Calculated properties

Crystal; Space group; Case; Functional; Remark; Result; observed
NiCo2RuSi8; Cmmm, orthorhombic; +2% isotropic strain within the (001) plane; LAK; -; mean density of states in a window of roughly ±0.4 eV centred on EF 0.309 states/eV per atom; -
YSiGeNbO8; I-4m2, tetragonal; -; LDA; without LO-TO splitting; highest-frequency Γ mode without LO–TO splitting 1045 cm^-1; -
Sc7InN8; C2/m; +1.5% uniaxial strain along [010]; PET-OMAD-S (machine-learned potential); -; "total energy per atom referenced to zero strain 2.508 meV per atom; axial stress under uniaxial loading (tensile positive) 4.596 GPa"; -
Zn2Mg2Si4P3N5; P1, triclinic; +2% strain along the [100] axis, no transverse cell relaxation; PBE; -; calculated smallest direct gap 1.965 eV; -
Ti2CN; P4/mmm, tetragonal; at the lattice parameters of Zr2CN; PBE; -; "elastic tensor component C13 52.95 GPa; elastic tensor component C33 122.2 GPa; elastic tensor component C44 138.8 GPa; direction-averaged Drude plasma frequency 4.683 eV; bare in-plane plasma frequency ωp,ab 4.578 eV; bare c-axis plasma frequency ωp,c 4.888 eV"; -
ordered Ba0.5Sr0.5TiO3; P4/mmm, tetragonal; -; PBE; -; calculated band-gap energy 1.74 eV; Ba0.5Sr0.5TiO3 (alloy, Pm-3m): band gap 3.46 eV (film, optical absorption edge)
ZnF2 (zinc(II) fluoride); P3121, trigonal; -; LDA; -; calculated smallest direct gap 3.582 eV; ZnF2 (P42/mnm): band gap 7.0 eV
PtLi2O2; Immm, orthorhombic; -; r²SCAN; -; volume per atom 10.4 Å³/atom; -
AlInO3; R-3c; -; PBEsol; -; effective mass of electrons 0.28 mₑ; -
MgZnO2; P-6m2; -; MACE-MPA-0 (machine-learned potential); -; volume per atom 11.5 Å³/atom; -
ordered CuIn0.5Ga0.5O2; P-3m1, trigonal; +1.2% isotropic strain within the (0001) plane; PBEsol; -; calculated band-gap energy 0.44 eV; -
AlFe3Mo3Ge; Pm, monoclinic; +1.6% isotropic strain within the (010) plane; PBE; -; volume per atom 14.2 Å³/atom; -
δ-tantalum(III) nitride; Fm-3m, cubic; -; SCAN; doubtful: it includes the strain energy of another functional's geometry; total energy per atom referenced to the wurtzite (B4) structure -26.92 meV per atom; -
WTa2CN2; Amm2, orthorhombic; uniaxially strained by -3% along [010]; PET-OMAD-S (machine-learned potential); -; "total energy per atom referenced to zero strain 13.09 meV per atom; axial stress under uniaxial loading (tensile positive) -12.39 GPa"; -
cubic AlLaO3; Pm-3m; +3% uniaxial strain along [110]; PBEsol; -; volume per atom 10.9 Å³/atom; unstrained AlLaO3 (Pm-3m): volume 11.08 Å³/atom (diffraction)
low quartz (silicon(IV) oxide); -; -; r²SCAN; doubtful: it includes the strain energy of another functional's geometry; structural energy difference relative to the Cc form -7.07 meV per atom; -
InAl3As4; P-43m; +0.75% uniaxial strain along [001]; GLLB-SC; -; effective mass of electrons 0.13 mₑ; -
Zn2La; P6/mmm, hexagonal; applied [1-100]–[0001] shear of +2.25%; PET-OMat-S (machine-learned potential); -; softest optical mode frequency at q = 0 (negative if unstable) 106.7 cm^-1; -
PdBi2; I4/mmm, tetragonal; uniaxially strained by -2.4% along [110]; PBE+D3(BJ); without LO-TO splitting; highest-frequency Γ mode without LO–TO splitting 109 cm^-1; -
Ru2BiLaO6; R3, rhombohedral; -; PBE; -; volume per atom 12.6 Å³/atom; -
ordered Si0.375Ge0.625; P-43m, cubic; -1% isotropic strain within the (001) plane; PBE; -; calculated band-gap energy 0.26 eV; -
GaCuOSe; R3m, rhombohedral; at 1.5 gigapascals; WC; -; "mean density of states in a window of roughly ±0.2 eV centred on EF 0.412 states/eV per atom; mean Fermi velocity ⟨vF⟩ 3.023 10⁵ m/s"; -
VTaO5; I4mm, tetragonal; at the lattice parameters of TaNbO5; PBEsol; doubtful: the gap is so narrow that the bands may be crossed or inverted; calculated band-gap energy 0.04 eV; -
RuNiGeSi; P4mm; -; SevenNet-0 (machine-learned potential); -; heat of formation -0.31 eV atom⁻¹; -